Calculated properties

Within GGA-PBEsol, the orthorhombic GeSiO4 (0 1 0) surface (Cmmm, no. 65) (6.1 Å film) is found to have a surface energy of 0.91 J/m2.

Within MACE-MPA-0 (machine-learned potential), Hg3Mg3SeS5 (P31m) is found to have a shear modulus (Hill average) of 14.86 GPa, a Young's modulus (Hill average) of 40.57 GPa, a highest zone-centre vibration of the computed cell of 294.1 cm⁻¹ and an energy of mixing from HgMgS2 and HgMgSe2 in the P3m1 structure of -4.217 meV/atom.

Within PBE+D3(BJ), the trigonal CdZnS2 (11-20) surface (P3m1, no. 156) (5.9 Å film) is found to have an ionization potential of 6.08 eV.

An atomically thin sheet of monoclinic Sn4S7Se (Cm, no. 8) (2 layers) was studied in PBE+D3 (remark: doubtful), where its electron affinity equals 5.62 eV.

Measurements on MgAl2O4 (Fd-3m) find a volume of 9.87 Å³/atom (diffraction). magnesium aluminate spinel (Fd-3m, no. 227) was studied in rSCAN, where its volume equals 9.4 Å³/atom.

Within DFT-LDA, a silicon dopant on an aluminum site in chalcopyrite copper aluminum diselenide (1 in 8) is found to have a lattice constant a of 5.517 Å, a lattice constant c of 10.95 Å, a mean distance from the doped site to its 4 nearest neighbours of 2.441 Å and a change in volume per atom of 0.481 %.

A neutral Co vacancy in Co2AlPb2 (P-3m1) (30-atom cell, from the pure elements) was studied in DFT-LDA, where its formation energy equals -0.04 eV.

Within GGA-PBEsol, the cubic Ta2MoCo (1 1 0) surface (Fm-3m, no. 225) (8.9 Å film) is found to have a density of states within about 0.2 eV of the Fermi level of 0.865 states/eV per atom, a spin polarisation near the Fermi level of 7.57 % and a largest spin moment on one atom of 0.890 μB.